Simulation summary

- Ni4SiGe3 (space group Pm), at 3 GPa: DFT (PBE) volume 13.1 Å³ per atom
- GeBi₂Te₄ (space group I-4m2, No. 119): PET-OMat-S (machine-learned potential) volume 34.2 Å³ per atom [lab value: GeBi2Te4 (R-3m): volume 29.61 Å³/atom (diffraction)]
- Cu₄AgCo (space group Cm, No. 8): DFT (PBE) volume 12.9 Å³ per atom
- ZnHgSeTe (space group Pmm2), +3% biaxial strain in the (001) plane: DFT (PBE) volume 30.6 Å³ per atom
- Al₂GaP₃ (space group P3m1, No. 156): DFT-LDA volume 19.9 Å³ per atom
- w-boron nitride, (10-10) biaxial strain, ε = +0.8%: DFT (PBEsol) volume 6.0 Å³ per atom [lab value: unstrained BN (F-43m): volume 5.91 Å³/atom (diffraction)]
- Hf₃As₂S₃ (space group P-62m, No. 189): DFT (PBEsol) volume 19.7 Å³ per atom
- WNbMoC₃ (space group P3m1, No. 156): MACE-MPA-0 (machine-learned potential) volume 10.8 Å³ per atom
- ZrPbSr₂O₆ (space group Fm-3m, No. 225), under 5 GPa pressure: SevenNet-0 (machine-learned potential) volume 14.7 Å³ per atom
- InScY₂N₄ (space group P2/m, No. 10), (010) biaxial strain, ε = -0.5%: DFT (PBEsol) volume 13.0 Å³ per atom
- AlB₇N₄P₄ (space group Pmm2, No. 25): GFN1-xTB (tight binding) volume 12.7 Å³ per atom
- SnHfS₄ (space group Imma, No. 74): DFT (PBEsol) volume 22.7 Å³ per atom
- LaFe3Si2 (space group P6/mmm), -1.2% biaxial strain in the (0001) plane: rSCAN volume 15.1 Å³ per atom
- SnTiSr₂O₆ (space group I4/m, No. 87), -0.75% uniaxial deformation along [001]: DFT (PBEsol) volume 12.5 Å³ per atom
- α-quartz silica: DFT (PBEsol) volume 12.8 Å³ per atom [lab value: volume 12.55 Å³/atom (diffraction)]
- Al₄NbTi (space group Amm2, No. 38): PET-OMAD-S (machine-learned potential) volume 16.0 Å³ per atom